Crystal	Symmetry	System	Theory	Remark	Result	experimental value
1T-SiTe2	-	(0001)-plane biaxial strain: +2.4%, cell clamped out of plane	rVV10	-	lowest ω_opt(Γ) (< 0 if imaginary) 72.30 cm⁻¹	-
HfPdIn2	P4/mmm	-	PBEsol	-	density of states N(E) averaged over approximately E_F ± 0.2 eV 0.381 states/eV per atom; ⟨v_F⟩ 6.167 10⁵ m/s; G_VRH 47.74 GPa; Young's modulus (Voigt–Reuss–Hill average) 126.7 GPa; single-crystal elastic constant C11 171.6 GPa; single-crystal elastic constant C12 86.65 GPa	-
Ac3O4Br	#123	-	AM05	-	volume per atom 21.7 Å^3/atom	-
La2Ni3Ge	#187	(0001) in-plane biaxial strain of +1%	LDA	-	volume per atom 19.0 Å^3/atom	-
Cs2MgI3Br	#71	-	GW (G0W0@HSE06)	-	calculated band gap 5.32 eV	-
RbZnP	#129	-	PBEsol	-	ΔH_f -0.38 eV/atom	-
Ta4ZnC2P	#187	-	LAK	-	ΔH_f -0.60 eV/atom	-
TiTaSi2	#71	-	HSE06	doubtful: it includes the strain energy of another functional's geometry	ΔH_f -0.46 eV/atom	-
NiCuBi2	#164	-	HSE06	-	ΔH_f -0.03 eV/atom	-
Ru3CdAl4	#47	-	WC	doubtful: it includes the strain energy of another functional's geometry	ΔH_f -0.45 eV/atom	-
Cu3AlNi2	P3m1	-	r²SCAN	-	density of states N(E) averaged over approximately E_F ± 0.2 eV 0.656 states/eV per atom; spin polarization near E_F -39.64 %; largest single-site spin moment (m_max) 0.575 μ_B	-
monoclinic HfO2	-	+3% [001] uniaxial strain, lateral dimensions fixed	evGW0@PBEsol	-	calculated band gap 6.05 eV	unstrained HfO2 (monoclinic, P21/c): band gap = 6.0 eV (approximate)
cubic NaTaO3	-	-	LDA	-	volume per atom 12.1 Å^3/atom	volume = 12.15 Å³/atom (diffraction)
Ga2B4As3Sb3	#156	-	CAM-B3LYP+SOC	-	volume per atom 18.8 Å^3/atom	-
TiPdIn	#194	using the TiPdAl cell parameters	HSE06	-	density of states N(E) averaged over approximately E_F ± 0.2 eV 0.443 states/eV per atom	-
Zn2SiO4	#121	uniaxial [001] strain of +1%	LDA	-	calculated direct band gap 3.592 eV	unstrained Zn2SiO4 (willemite, R-3): band gap = 5.4 eV
La3SbBiAs	#15	under 1 GPa pressure	r²SCAN	-	lattice parameter along the a axis 7.911 Å; b-axis length 13.66 Å; cell parameter along the c axis 7.860 Å; crystallographic density D_x 6.815 g/cc; average nearest-neighbor distance 3.162 Å; shortest Bi nearest-neighbour distance 3.235 Å	-
NaZn2AlTe4	I-42m	-	r²SCAN	-	static relative permittivity 9.5	-
CdZnSe2	R3m	+2% biaxial strain in the (0001) plane	PBEsol	-	calculated direct band gap 0.626 eV	unstrained CdZnSe2 (alloy, F-43m): band gap = 2.1 eV (experimental value quoted from Adachi's 2009 compilation)
SnSi3	P-3m1	-	PBEsol	without LO-TO splitting	highest Γ-point phonon frequency 465 cm⁻¹	-
Mg3Zn4S5Se2	R3m	+2.4% shear strain between [0001] and [11-20]	PBEsol	without LO-TO splitting	highest Γ-point phonon frequency 396 cm⁻¹	-
ordered Sr1.5Ca0.5Pt2Ga	#5	-	PBEsol	-	ΔH_f -0.84 eV/atom	-
SrCdS2O8	#148	-	r2SCAN-L	-	m_e* 0.60 mₑ	-
Ti2TaC3	#71	-	HISS	-	density of states N(E) averaged over approximately E_F ± 0.2 eV 0.183 states/eV per atom	-